DFT results

formula  symmetry  system  method  remark  result  experimental value
Nb3Ta2Zr  No. 123  -  HSE03  -  volume 18.8 Å³/atom  -
CuMoRu2  No. 139  -  DFT (PBEsol)  -  elastic constant C13 260.9 GPa; elastic constant C33 329.8 GPa; elastic constant C44 149.0 GPa; Drude plasma energy (mean over directions) 5.973 eV; Drude plasma energy (in the basal plane) 5.943 eV; Drude plasma energy (along c) 6.033 eV  -
Ge3Si7  Imm2  -  DFT-LDA  doubtful: the gap is so narrow that the bands may be inverted  hole mass (harmonic mean over directions) 0.184 m_e  -
L-FMg2N  -  at 5 GPa  DFT (PBEsol)  without LO-TO splitting  highest zone-center phonon 603 cm-1  -
Cu2In3TiZr2  No. 38  -  r2SCAN meta-GGA  -  density 7.731 g/cm³; mean distance to the nearest neighbour 2.739 Å; lattice constant a 3.240 Å; lattice constant b 12.79 Å; lattice constant c 7.278 Å; mean distance from the Cu site to its 11 nearest neighbours 2.864 Å  -
Br2GdI  No. 63  -  DD-r2SCANH  -  magnetic moment 1.75 μB/atom  -
Au4Cr  No. 12  -  PBEsol+SOC  -  density of states within about 0.4 eV of the Fermi level 0.493 states/eV per atom; largest spin moment on one atom 3.417 μB; largest orbital moment on one atom, in size 0.027 μB  Au4Cr (Au4X structure, I4/m): ordered moment = 3.2 μB (for Cr, literature magnetic measurement)
ZnTl2SnP4  I-42m  -  r2SCAN+SOC  -  formation energy -0.06 eV/atom  -
CsYHgF6  P312  +2% uniaxial strain along [0001], other dimensions held  HSE12+SOC  -  calculated smallest direct gap 5.906 eV  -
SSe5Sn3  No. 146  +3.6% shear strain between [1-100] and [11-20]  AK13  -  calculated smallest direct gap 1.442 eV  unstrained SSe5Sn3 (alloy, P-3m1): optical gap = 1.41 eV (300 K, piezoreflectance)
Ba2Ga2O5  No. 74  -  DFT (PBEsol)  -  formation energy -2.32 eV/atom  -
CuHfPd3Zn  No. 160  on the lattice of HfMn3CuZn  r2SCAN meta-GGA  -  density of states within about 0.2 eV of the Fermi level 0.453 states/eV per atom  -
CaGaPt2Sr  No. 5  -  DFT (PBEsol)  -  volume 21.9 Å³/atom  -
F6K2MgZn  No. 225  -  PET-MAD-S 1.6 (machine-learned potential)  -  transverse speed of sound in a polycrystal 3.538 km/s; elastic Debye temperature 499.8 K  -
LiNa2Se3  No. 8  -  DFT (PBEsol)  doubtful  mean electronic relative permittivity 6.514; long-wavelength refractive index (mean over directions) 2.552  -
FrRbS4  C2/m  -  DFT (PBEsol)  -  formation energy -0.61 eV/atom  -
S2Se5TeZr4  No. 156  on the lattice of Sn4S2Se5Te  HISS+SOC  -  density of states within about 0.4 eV of the Fermi level 0.148 states/eV per atom  -
Cu2GeHgSSeTe2  No. 8  +2.4% uniaxial strain along [001], other dimensions held  r2SCAN meta-GGA  -  density of states within about 0.2 eV of the Fermi level 0.071 states/eV per atom; energy relative to the unstrained cell 4.092 meV/atom; uniaxial stress, positive in tension 2.153 GPa  -
Ti2Sn  P63/mmc  at 12 GPa  r2SCAN meta-GGA  -  lowest optical phonon at the zone centre (negative if imaginary) 78.08 cm⁻¹  -
BInTa3  No. 221  -  DFT (PBEsol)  -  formation energy 0.02 eV/atom  -
Cu2Mg2Y  No. 139  on the lattice of Mg2YPd2  r2SCAN meta-GGA  -  calculated band gap 0.00 eV  -
wurtzite GaP  P63mc  -  RPA@r2SCAN  -  energy relative to the zinc blende structure 8.18 meV/atom  -
BPd  No. 164  -  r2SCAN meta-GGA  -  volume 11.1 Å³/atom  -
wurtzite AlSb  -  -2.25% biaxial strain in the (0001) plane  DFT (PBEsol)  -  lowest optical phonon at the zone centre (negative if imaginary) 42.33 cm⁻¹; mean lattice thermal conductivity at 300 K 28.92 W/(m K); lattice thermal conductivity across the c axis at 300 K 28.09 W/(m K); lattice thermal conductivity along the c axis at 300 K 30.59 W/(m K); mean lattice thermal conductivity at 300 K with a single isotope of each element 29.45 W/(m K)  unstrained AlSb (F-43m): thermal conductivity = 57 W/(m K) (300 K, handbook value), thermal conductivity = 0.57 W/(cm K) (300 K, lattice part); unstrained AlSb (sphalerite, F-43m): thermal conductivity = 60 W/(m K) (300 K)
Ag2In2S3Se  No. 5  -  mTASK  -  calculated band gap 1.61 eV  -
O2RbTl  No. 160  -  SOGGA  without LO-TO splitting  highest zone-center phonon 414 cm-1  -
Bi2InTe  No. 2  -  PET-OMat-S (machine-learned potential)  -  elastic Debye temperature 110.2 K  -
CoPRh  No. 129  -  PET-OMat-S (machine-learned potential)  -  shear modulus (Hill average) 92.57 GPa; Young's modulus (Hill average) 244.1 GPa; elastic constant C11 316.5 GPa; elastic constant C12 153.3 GPa; elastic constant C13 161.1 GPa; elastic constant C33 463.3 GPa  -
Cu3S4Zr  No. 215  on the lattice of TiCu3S4  optB88-vdW  doubtful: the average over energy may be far from the value at the Fermi level itself, and can even change the other way  density of states within about 0.2 eV of the Fermi level 0.951 states/eV per atom  -
Br2Hg  No. 156  on the lattice of CdBr2  mBEEF  -  calculated band gap 2.16 eV  unstrained Br2Hg (Cmc21): band gap = 3.5 eV (end member of Hg(Br,I)2 series)
Ag2CsO8P2Sc  No. 164  -  DFT (PBEsol)  without LO-TO splitting  highest zone-center phonon 1119 cm-1  -
L11 PtCu  R-3m  +1.5% biaxial strain in the (11-20) plane  HSE03  -  calculated band gap 0.00 eV  -